scheelite-type WBaO4; revPBE+D3 (remark: without LO-TO splitting); highest zone-center phonon frequency 909 cm-1; vs measured: highest zone-centre phonon = 925 cm⁻¹ (spontaneous Raman)
AlSb (F-43m); revPBE (remark: without LO-TO splitting); highest zone-center phonon frequency 300 cm-1; vs measured: highest zone-centre phonon = 319 cm⁻¹ (infrared reststrahlen reflectivity)
SnZrS3 (Pnma); PBE0 (remark: without LO-TO splitting); highest zone-center phonon frequency 342 cm-1; vs measured: highest zone-centre phonon = 331.5 cm⁻¹ (single crystal, 5 K, Raman)
elpasolite BiAgCs2Br6; PET-MAD, harmonic, on a structure that the potential relaxed and DFT didn't (remark: without LO-TO splitting); highest zone-center phonon frequency 174 cm-1; vs measured: highest zone-centre phonon = 175 cm⁻¹ (single crystal, Raman spectroscopy at 532 nm)
CdCl2 (R-3m); PBEsol, harmonic, on the crystal relaxed again in that (remark: relaxed again to a c axis 7% longer than its ground state's; without LO-TO splitting); highest zone-center phonon frequency 217 cm-1
rock-salt RbCl; PBE (remark: without LO-TO splitting); highest zone-center phonon frequency 102 cm-1; vs measured: RbCl (Fm-3m): highest zone-centre phonon = 118 cm⁻¹ (film, far-infrared transmission)
chalcopyrite InCuS2 (I-42d); AM05 (remark: without LO-TO splitting); highest zone-center phonon frequency 316 cm-1; vs measured: highest zone-centre phonon = 328 cm⁻¹ (infrared spectroscopy)
rock-salt AgF (Fm-3m); AM05 (remark: without LO-TO splitting); highest zone-center phonon frequency 174 cm-1; vs measured: zone-centre TO phonon = 176 cm⁻¹ (low temperature)
wurtzite GaN; r2SCAN+D4 (remark: without LO-TO splitting); highest zone-center phonon frequency 706 cm-1; vs measured: highest zone-centre phonon = 692 cm⁻¹ (300 K, inelastic x-ray scattering)
orthorhombic K3SbS4; vdW-DF2 (remark: without LO-TO splitting); highest zone-center phonon frequency 329 cm-1; vs measured: highest zone-centre phonon = 390 cm⁻¹ (powder, Raman)
scheelite WCaO4; r2SCAN+D4 (remark: without LO-TO splitting); highest zone-center phonon frequency 926 cm-1; vs measured: highest zone-centre phonon = 912 cm⁻¹ (scheelite, quoted from earlier observation)
Be (P63/mmc); rVV10 (remark: without LO-TO splitting); highest zone-center phonon frequency 715 cm-1
B1 KF; revPBE (remark: without LO-TO splitting); highest zone-center phonon frequency 141 cm-1; vs measured: highest zone-centre phonon = 185.8 cm⁻¹
rutile RuO2; optB86b-vdW (remark: without LO-TO splitting); highest zone-center phonon frequency 704 cm-1; vs measured: highest zone-centre phonon = 716 cm⁻¹ (rutile, single crystal, B2g, highest of Raman-active modes only, Raman scattering)
beta-MnS (F-43m); AM05 (remark: without LO-TO splitting); highest zone-center phonon frequency 303 cm-1; vs measured: MnS (rock salt, Fm-3m): highest zone-centre phonon = 185 cm⁻¹ (infrared reflectance)
W3Al2O12 (Pbcn); HSE06+D3 (remark: D3 may have made this false; without LO-TO splitting); highest zone-center phonon frequency 1091 cm-1
PbF2 (Fm-3m); PBEsol (remark: without LO-TO splitting); highest zone-center phonon frequency 248 cm-1; vs measured: highest zone-centre phonon = 257 cm⁻¹ (300 K, Raman scattering)
K2SO4 (Pnma); RPBE (remark: without LO-TO splitting); highest zone-center phonon frequency 1097 cm-1; vs measured: highest zone-centre phonon = 1146 cm⁻¹ (powder, Raman)
SnCu2S3 (Cc); rVV10 (remark: without LO-TO splitting); highest zone-center phonon frequency 321 cm-1
TbPO4 (I41/amd); B3LYP (remark: without LO-TO splitting); highest zone-center phonon frequency 1043 cm-1; vs measured: highest zone-centre phonon = 1049 cm⁻¹ (zircon, single crystal, 298 K, highest Raman-active mode, B1g internal; 11 of 12 expected Raman modes observed, polarized Raman)
211 MAX phase AlTi2C; r2SCAN, harmonic (remark: without LO-TO splitting); highest zone-center phonon frequency 650 cm-1
PtSe2 (P-3m1); LDA (remark: without LO-TO splitting); highest zone-center phonon frequency 220 cm-1
wurtzite BeO (P63mc); RPBE (remark: without LO-TO splitting); highest zone-center phonon frequency 844 cm-1; vs measured: highest zone-centre phonon = 1097 cm⁻¹ (bromellite, Raman)
Cs2SO4 (Pnma); LAK (remark: without LO-TO splitting); highest zone-center phonon frequency 1132 cm-1